{"formula": "A15 RhNb3", "lab value": "volume 16.73 Å³/atom (diffraction)", "xc": "DFT (PBE)", "volume [A^3/atom]": 17}
{"formula": "tetragonal HfHgLi2F8", "sg": "I-4", "xc": "r2SCAN meta-GGA", "magnetization M [μB/atom]": 0.0}
{"formula": "tetragonal MnAg2Cl4", "sg": "P-42m", "xc": "r2SCAN+U+rVV10", "maximum local magnetic moment [μB]": 4.34, "spontaneous magnetization [T]": 0.00, "energy change from FM to the most stable non-FM ordering [meV per magnetic atom]": -1}
{"formula": "triclinic Al2BaSiTe6", "sg": "P1", "xc": "HSEsol", "volume [A^3/atom]": 33}
{"formula": "Lu2O2IF", "sg": "Cmcm", "xc": "HSEsol", "calculated direct gap Eg^dir [eV]": 5.45, "calculated energy gap including spin-orbit interaction [eV]": 5.22, "crystallographic density Dx [g/cm³]": 7.28, "energy above the convex hull of competing phases [meV/atom]": 207}
{"formula": "tetragonal NiCs2F4", "sg": "P4/mmm", "xc": "r2SCAN+U", "heat of formation [eV atom⁻¹]": -2.7}
{"formula": "Ca2NiReO6", "sg": "P21/c", "xc": "r2SCAN meta-GGA", "maximum local magnetic moment [μB]": 1.58, "spontaneous magnetization [T]": 0.10, "unsigned degree of spin polarisation at EF [%]": 100, "energy change from FM to the most stable non-FM ordering [meV per magnetic atom]": 12}
{"formula": "tetragonal HfOS (hafnium oxysulfide)", "sg": "P4/nmm", "xc": "r2SCAN meta-GGA", "volume [A^3/atom]": 13}